r2SCAN+U gives Li3NiFe3O8 (R-3m) a cell volume per atom of 9.5 Å^3/atom.
GGA-PBE predicts that AgNiF6 (P-1) has a cell volume per atom of 13.3 Å^3/atom.
r2SCAN+rVV10 gives KBe2ReN4 (P3) a cell volume per atom of 16.0 Å^3/atom.
r2SCAN+U predicts that Co3TeCl4 (I212121) has a cell volume per atom of 34.3 Å^3/atom.
r2SCAN+rVV10 predicts that KLaOs4P4 (Cmmm) has a cell volume per atom of 18.4 Å^3/atom.
r²SCAN predicts that trisodium orthovanadate (Pmn21) has a cell volume per atom of 14.7 Å^3/atom.
r2SCAN+rVV10 gives ordered ZrI0.5Br1.5 (Pmn21) a cell volume per atom of 27.7 Å^3/atom.
Measurements on CsI (Pm-3m) find a volume of 47.62 Å³/atom (diffraction). GGA-PBE gives caesium iodide (P63/mmc) a cell volume per atom of 74.8 Å^3/atom.
As measured, ScZn (Pm-3m) has a volume of 18.80 Å³/atom (diffraction). GGA-PBE gives B2 ScZn a cell volume per atom of 18.8 Å^3/atom.
r2SCAN+rVV10 predicts that Bi2SnSe4 (R-3m) has a cell volume per atom of 28.4 Å^3/atom.
In experiments on HfGeO4 (I41/a), the volume is 10.34 Å³/atom (diffraction). r²SCAN predicts that scheelite-type hafnium germanate has a cell volume per atom of 10.3 Å^3/atom.
r²SCAN gives KLaS4 (I-42d) a cell volume per atom of 28.4 Å^3/atom.
r²SCAN predicts that LiZrPtZn (F-43m) has a cell volume per atom of 15.8 Å^3/atom.
GGA-PBE gives WMnB (P-62m) a cell volume per atom of 10.6 Å^3/atom.
As measured, NaCl (Fm-3m) has a volume of 21.99 Å³/atom (293 K, diffraction). r²SCAN predicts that NaCl (R3m) has a cell volume per atom of 34.1 Å^3/atom.
Experiment gives Na2S2 (R-3m) a volume of 26.23 Å³/atom (diffraction). HSE gives beta-sodium disulphide a cell volume per atom of 22.3 Å^3/atom.
r²SCAN predicts that VMnOs2 (Fm-3m) has a cell volume per atom of 13.6 Å^3/atom.
r²SCAN gives Tl2CrBr4 (P4/mmm) a cell volume per atom of 35.4 Å^3/atom.
r2SCAN+rVV10 gives ThGeF8 (Pm) a cell volume per atom of 14.6 Å^3/atom.
r²SCAN predicts that Cu3ZnO4 (Pc) has a cell volume per atom of 10.1 Å^3/atom.
HSEsol gives LiBaBr3 (Cmcm) a cell volume per atom of 27.9 Å^3/atom.
GGA-PBE gives LuTi2B2O (Cmmm) a cell volume per atom of 11.5 Å^3/atom.
r²SCAN predicts that Cu3Fe5S9 (P1) has a cell volume per atom of 18.9 Å^3/atom.
r²SCAN predicts that Ba2ZrO3F2 (P4/nmm) has a cell volume per atom of 16.2 Å^3/atom.
r²SCAN gives La4Mn3O12 (P-1) a cell volume per atom of 11.9 Å^3/atom.
GGA-PBE predicts that Li2PtIn2 (Pn-3m) has a cell volume per atom of 22.8 Å^3/atom.
r²SCAN gives YbClF (P4/nmm) a cell volume per atom of 17.2 Å^3/atom.
r²SCAN predicts that Fe2Co (Cmmm) has a cell volume per atom of 11.4 Å^3/atom.
r²SCAN gives ordered Ba0.25Ca0.75O (Pm-3m) a cell volume per atom of 16.1 Å^3/atom.
GGA-PBE gives Ti2B2N (R-3m) a cell volume per atom of 9.0 Å^3/atom.
r2SCAN+U+rVV10 predicts that NbVBr2Cl2 (P-1) has a cell volume per atom of 23.7 Å^3/atom.
r²SCAN gives Zr4Co4Si7 (I4/mmm) a cell volume per atom of 13.9 Å^3/atom.